Computed values

Crystal	Symmetry	System	measured	Functional	Remark	Result
hexagonal Cs6CuAgO2	No. 187	(0001)-plane biaxial strain: -1%	-	PET-OMat-S (machine-learned potential)	-	mean atomic volume 41.9 Å^3/atom
hcp Sc	No. 194	-	a = 3.31 Å (hcp), density = 2.989 g/cm³ (hexagonal close packed, 298 K)	PBEsol	-	a-axis lattice constant 3.277 Å; c-axis length 5.082 Å; mass density 3.159 g/cm^3; average nearest-neighbour interatomic distance 3.168 Å; shortest distance between scandium and a neighbouring atom 3.168 Å
rhombohedral Pb2SSe	No. 166	relaxed from the Cm phase	-	r²SCAN	-	total energy with respect to the R-3m structure 0.00 meV atom⁻¹
rhombohedral Sn4ZrGe5	No. 160	-	-	r²SCAN	-	N(E) within ~0.2 eV of E_F 0.198 states/eV per atom
Ge2Bi2S5	-	atomically thin sheet	-	r²SCAN	-	E_vac − E_VBM 5.92 eV
rock-salt PbSe	Fm-3m	-	smallest direct gap = 0.29 eV (rocksalt, 300 K)	r²SCAN	-	calculated smallest direct gap 0.609 eV
monoclinic Mg3Cd4HgSe8	No. 6	-	-	LDA	-	harmonic average of the effective mass of holes over crystal directions 0.253 m₀
fcc Ti	-	-	Ti (hcp, P63/mmc): bulk modulus = 107.3 GPa (single crystal, 298 K, adiabatic)	EAM (force field)	-	bulk modulus B 98 GPa
tetragonal K3Ag2MnF9	No. 123	-	-	r²SCAN	-	maximum local spin moment 4.290 μ_B
monoclinic Co2Ni2GeSi3	No. 6	(001)-plane biaxial strain: +1.6%	-	WC	-	mean atomic volume 12.3 Å^3/atom
rutile TiO2	P42/mnm	+1.5% biaxial strain in the (001) plane	unstrained TiO2 (rutile, P42/mnm): highest zone-centre phonon = 826 cm⁻¹ (B2g, highest Raman-active mode)	Buckingham (force field)	without LO-TO splitting	highest phonon wavenumber at q = 0 (without LO–TO splitting) 827 cm^-1
rhombohedral Li2NbTaO6	No. 146	-	-	HSE06@PBE	-	calculated band gap 6.00 eV